First-principles data

Experiment gives unstrained TiO2 (anatase, I41/amd) a hole mass of 0.8 m_e (298 K). With optB88-vdW, we obtain for TiO2 in P42/nmc (on the lattice of HfO2) a harmonic average of the effective mass of holes over crystal directions of 1.362 m0.
Calculations on LiAgCl2 in R3m with DFT (PBEsol) yield an enthalpy of formation of -1.13 eV atom⁻¹.
With HSE06@PBE, we obtain for RbYS2 in R-3m (+1% biaxial strain in the (11-20) plane) a calculated minimum vertical band gap of 4.109 eV.
With SevenNet-0 (machine-learned potential), we obtain for HfNb2CN2 in P3m1 a K0 of 312 GPa.
With PBE+D3(BJ), we obtain for ordered W0.5Mo0.5S2 in P-6m2 (at 1.5 GPa) a lowest optical-branch frequency at the BZ center (negative for an imaginary mode) of 38.02 cm⁻¹, a relative permittivity εr (electronic contribution, averaged over directions) of 12.57 and a n∞ (orientational average) of 3.546.
With HSE06+D3(BJ)-ATM, we obtain for HfZrTi2O8 in Pmm2 (+3.6% uniaxial strain along [001]) a calculated electronic band gap of 3.73 eV.
Calculations on CsCl-type PdAl with MACE-MPA-0 (machine-learned potential) yield an arithmetic mean of the Voigt and Reuss shear moduli of 41.14 GPa, a Hill Young's modulus EH of 113.1 GPa, a C11 of 170.8 GPa, a C12 of 139.5 GPa, a C44 of 76.79 GPa and a Hill-averaged Poisson ratio of 0.374.
Calculations on TiSnS4 in P-6m2 with rev-vdW-DF2 yield a density of states within about 0.2 eV of the Fermi energy of 0.550 states/eV per atom.
Calculations on TiVO4 in Cmmm (-1.6% biaxial strain in the (100) plane) with DFT (PBE) yield a density of states within about 0.2 eV of the Fermi energy of 0.433 states/eV per atom, a spin polarization near EF of 99.40 % and a maximum atom-resolved spin moment of 1.070 μB.
With DFT (PBEsol), we obtain for ReIrCu2N6 in R-3 (at 4 GPa) a lattice constant a of 5.073 Å, a cell length c of 13.46 Å, a ρ_calc of 9.789 g/cm3 and a mean nearest-neighbour (NN) spacing of 1.932 Å.
Calculations on ordered Ge1.5Si1.5N4 in C2 (-2.4% uniaxial strain along [001]) with HSE06@PBE yield a calculated minimum vertical band gap of 4.794 eV.
Calculations on PtNiGeSi in Pm (-1.5% biaxial strain in the (010) plane) with DFT (PBE) yield a maximum distance from Pt to its first-shell neighbors of 2.950 Å and an εzz (z normal to the (010) plane) of 1.834 %.
With r2SCAN meta-GGA, we obtain for HfSi3O8 in C2/m (on the lattice of TiSi3O8) a calculated electronic band gap of 4.28 eV.
Calculations on 27R-carborundum (+1.2% biaxial strain in the (0001) plane) with MACE-MPA-0 (machine-learned potential) yield an energy difference ΔE with respect to the unstrained lattice of 5.390 meV per atom and an avg. in-plane stress (+ = tension) of 6.688 GPa.
Calculations on Ge2SbAlTe5 in P3m1 with rev-vdW-DF2 yield a V/N of 28.4 Å^3/atom.
Calculations on ordered Sn0.2Si0.8C in R3m (+0.5% biaxial strain in the (0001) plane) with PBE+D3 yield a harmonic average of the effective mass of holes over crystal directions of 0.620 m0.
With r2SCAN meta-GGA, we obtain for ordered Hf0.5Ti0.5B2 in P6/mmm (+1.2% uniaxial strain along [0001]) a lowest optical-branch frequency at the BZ center (negative for an imaginary mode) of 218.8 cm⁻¹.
With DFT (PBEsol), we obtain for ZrCd3 in Pm-3m a C44 of 59.09 GPa, a Hill-averaged Poisson ratio of 0.324, a polycrystalline P-wave velocity of 4.011 km s⁻¹, a vt (polycrystal) of 2.047 km s⁻¹ and a θD from the mean sound velocity of 249.5 K.
Calculations on ScRuAl2O6 in R3 with DFT (PBEsol) yield a V/N of 9.8 Å^3/atom.
Calculations on InGaNSb in R3m with DFT (PBEsol) (remark: doubtful) yield an average Fermi velocity of 4.472 10⁵ m/s.
Calculations on ordered Cd0.75Zn0.25S in P-43m (+3% shear strain between [001] and [110]) with DFT (PBEsol) (remark: doubtful) yield a relative permittivity εr (electronic contribution, averaged over directions) of 6.375.
In the lab, unstrained SiO2 (P42/mnm) shows an optical gap of 8.75 eV (single crystal, 290 K, optical absorption threshold). With MS2, we obtain for quartz (silicon(IV) oxide) in P3121 (-3% biaxial strain in the (0001) plane) a calculated minimum vertical band gap of 6.707 eV.
Experimentally, HfO2 (P21/c) has a volume of 11.53 Å³/atom (diffraction). Calculations on tetragonal hafnium(IV) oxide with DFT (PBEsol) yield a V/N of 10.9 Å^3/atom.
With DFT (PBE), we obtain for Na6CTe in P-6m2 an enthalpy of formation of 0.18 eV atom⁻¹.
With DFT (PBE), we obtain for MnPdPtNi in Pmmm a total magnetic moment per atom of 1.20 μB/atom.
With r2SCAN meta-GGA, we obtain for KCaZrTaO6 in F-43m (remark: doubtful: it includes the strain energy of another functional's geometry) an enthalpy of formation of -3.20 eV atom⁻¹.
With SCAN, we obtain for HfNbAlC in P63mc (remark: doubtful: it includes the strain energy of another functional's geometry) a configurational energy (P-3m1 ordering taken as zero) of -22.55 meV per atom.
Calculations on Y3Si6N11 in P4bm (-2.25% biaxial strain in the (110) plane) with TPSS yield a calculated electronic band gap of 3.08 eV.
Calculations on NiPd in R-3m with vdW-DF yield a total magnetic moment per atom of 0.49 μB/atom.
Calculations on Cs2WI6 in Fm-3m with DFT-LDA yield a density of states within about 0.2 eV of the Fermi energy of 0.957 states/eV per atom.
With r2SCAN+D3(BJ), we obtain for a two-dimensional (2D) nanosheet of diantimony tritelluride a conduction band minimum below the vacuum level of 4.10 eV.
Calculations on vacancy-ordered double perovskite rubidium hexabromostannate(IV) in Fm-3m with DFT (PBEsol) (remark: without LO-TO splitting) yield a highest Γ-point phonon frequency of 211 cm⁻¹.